CsDyMo2O8 (P2/c) by r²SCAN => atomic volume 16 Å³/atom
L10 FeNi (P4/mmm) by r²SCAN => atomic volume 11 Å³/atom [experiment: volume 11.49 Å³/atom (diffraction)]
C14 FeBe2 by r²SCAN => atomic volume 9 Å³/atom [experiment: volume 8.84 Å³/atom (diffraction)]
Er2(CN2)NBr (Cmmm) by r2SCAN+rVV10 => atomic volume 15 Å³/atom
Zr3Ru3SiP2 (P-62m) by r²SCAN => atomic volume 15 Å³/atom
LaMg3Ag2 (P6/mmm) by r²SCAN => atomic volume 23 Å³/atom
zincblende indium monoarsenide by r2SCAN+rVV10 => atomic volume 28 Å³/atom [experiment: volume 27.79 Å³/atom (diffraction)]
CaZn2Si2 (C2/m) by r2SCAN+rVV10 => atomic volume 18 Å³/atom
Mo9Se11 (Cmcm) by r²SCAN => atomic volume 22 Å³/atom [experiment: Mo9Se11 (P63/m): volume 23.29 Å³/atom (293 K, diffraction)]
Y5Mg24 (I-43m) by r²SCAN => atomic volume 24 Å³/atom
CsK4CuAs2 (P63/mmc) by r2SCAN+rVV10 => atomic volume 34 Å³/atom
K3Si(NO3)F6 (P63/mmc) by r2SCAN+rVV10 => atomic volume 13 Å³/atom
ErTl2 (Cmmm) by r²SCAN => atomic volume 26 Å³/atom
Nd2MnRhO6 (P21/c) by r²SCAN => atomic volume 12 Å³/atom
BaLa2Mn6Si6 (I4/mmm) by r²SCAN => atomic volume 20 Å³/atom
Ca2CrWO6 (P21/c) by r2SCAN+U => atomic volume 11 Å³/atom
Ti5TaN6 (C2/m) by r²SCAN => atomic volume 10 Å³/atom
IrIn3 (Pnma) by r²SCAN => atomic volume 21 Å³/atom
Sr5SeS4 (I4/mmm) by r²SCAN => atomic volume 28 Å³/atom
TiMoTc2 (Fm-3m) by r2SCAN+rVV10 => atomic volume 15 Å³/atom
Pd2B (Pnnm) by GGA-PBEsol => atomic volume 12 Å³/atom [experiment: volume 12.47 Å³/atom (diffraction)]
NiZr(BO3)2 (R-3) by r2SCAN+U => atomic volume 10 Å³/atom
In2SiSe (I-42d) by r2SCAN+rVV10 => atomic volume 29 Å³/atom
LuWN2 (Pnma) by r²SCAN => atomic volume 12 Å³/atom
SnGeSe2 (Pmc21) by r2SCAN+rVV10 => atomic volume 25 Å³/atom
In31TiO32 (I4mm) by r²SCAN => atomic volume 18 Å³/atom
CaAl2Si2 (P-3m1) by r²SCAN => atomic volume 21 Å³/atom [experiment: volume 21.11 Å³/atom (diffraction)]
thallium bismuth disulfide (R-3m) by HSEsol => atomic volume 26 Å³/atom [experiment: volume 26.59 Å³/atom (295 K, diffraction)]
Cu2ZnO4 (I41/amd) by r²SCAN => atomic volume 11 Å³/atom
BaGeN2 (Pbca) by r²SCAN => atomic volume 16 Å³/atom
Zr2Be2Pb (Cmmm) by r²SCAN => atomic volume 17 Å³/atom
HgGa4As4Se (R3m) by HSE06+D3 => atomic volume 23 Å³/atom